DFT results

r²SCAN+rVV10 run on Si5C5H2(0001) (space group P-3m1) finished: VBM depth below vacuum = 6.2 eV
r²SCANh run on PbY8Ta3O21 (space group P1) finished: theoretical band gap = 2.8 eV
r²SCAN run on NaCuHgHfO4 (space group P2/c) finished: bulk modulus = 71 GPa
r²SCAN run on Cs2ZnSi4 (space group Fddd) finished: volume per atom = 35 Å3/atom
HSE06 run on LaDyAl2O6 (space group Pmn2_1) (remark: 4f levels left out) finished: theoretical band gap = 6.3 eV
r²SCAN+rVV10 run on RbNaSr3Ir8Si8 (space group I4mm) finished: volume per atom = 19 Å3/atom
r²SCAN run on La3Cu3Sb4 (space group I-43d) finished: ρ = 7.52 g/cm3, signed distance to the hull of all other phases (positive above) = -6 meV per atom, atomisation energy per atom = 4.31 eV/atom
r²SCAN run on Ni2VPb (space group Cmcm) finished: signed distance to the hull of all other phases (positive above) = 123 meV per atom, DOS(EF) = 0.70 per eV per atom
r²SCAN+rVV10 run on Li2Si4O9 (space group Pbcn) finished: volume per atom = 12 Å3/atom
r²SCAN+U run on Y2HgMn4Te4O24 (space group P-1) finished: E_f = -1.8 eV/atom
r²SCAN run on La3GeN(221) (space group Pm-3m) finished: surface energy = 0.8 J m-2
r²SCAN run on SrY2Zr6N9 (space group P-3m1) finished: γ (most stable face and termination) = 1.22 J m-2, work function of the most stable termination of the lowest-energy surface = 3.15 eV
r²SCAN run on Dy10TiSi9O34 (space group Cm) finished: volume per atom = 13 Å3/atom
RPBE run on bixbyite Al2O3 (space group Ia-3), compare: structure finished: volume V from the Hammer–Hansen–Nørskov functional (RPBE) = 9.25 Å3/atom, ΔEf (RPBE) = -2.752 eV/atom; vs measured: Al2O3 (R-3c): volume 8.47 Å³/atom (diffraction); Al2O3 (rhombohedral, R-3c): formation enthalpy -1675.7 kJ/mol (298 K)
r²SCAN+rVV10 run on Ba5(BO3)3Br (space group C222_1) finished: volume per atom = 17 Å3/atom
r²SCAN+U+rVV10 run on Cu3ScO6 (space group Cmmm), (021) surface finished: VBM depth below vacuum = 6.4 eV
HSE06 run on Li2BiSbO6 (space group C2) finished: E_f = -1.4 eV/atom
r²SCAN run on CdZn2F6 (space group Pnma) finished: volume per atom = 12 Å3/atom
HSE06 run on Cu12CdZn5Ge5PoSe24 (space group C2) finished: E_f = -0.4 eV/atom
r²SCAN run on Ti2MoB4C (space group R-3m) finished: E_f = -0.8 eV/atom
r²SCAN run on BaSc4Zr2GeC4 (space group P2_1/m) (remark: the magnetic order is undecided) finished: largest atomic magnetic moment = 0.05 Bohr magnetons, spontaneous magnetization = 0.05 T, magnitude of the spin polarization at the Fermi level = 27 %
evGW0 from r²SCAN run on SrIn2P2 (space group P6_3/mmc) finished: minimum direct band gap (evGW0) = 1.17 eV
r²SCAN run on Ba39RuO40 (space group P4/m) finished: bulk modulus = 73 GPa
HSE06 run on Sc2Zr5O13 (space group R3) finished: theoretical min. direct gap = 5.64 eV, ρ = 5.53 g/cm3, signed distance to the hull of all other phases (positive above) = 44 meV per atom; vs measured: Sc2Zr5O13 (R-3): density 5420 kg/m³
r²SCAN run on Ta5W2C5 (space group I4/mmm) finished: theoretical band gap = 0.0 eV
r²SCAN+rVV10 run on InBi (space group Cmcm) finished: volume per atom = 31 Å3/atom; vs measured: InBi (P4/nmm): volume 29.88 Å³/atom (diffraction)
r²SCAN run on Hf4AlC3 (space group P6_3/mmc) finished: E_f = -0.9 eV/atom
r²SCAN run on BaAuSb (space group F-43m), (110) surface (remark: perhaps lowered by a distortion) finished: surface energy = 0.2 J m-2
r²SCAN run on Nb8Co2Al9 (space group P-6m2) finished: volume per atom = 15 Å3/atom
HSE06 run on CuAlF4 (space group P2_1/c) finished: theoretical band gap = 3.9 eV
r²SCAN run on Co2OsGe2As4 (space group P21/c) finished: bulk modulus = 150 GPa
r²SCAN run on NaSbO3 (space group R-3c) finished: E_f = -1.7 eV/atom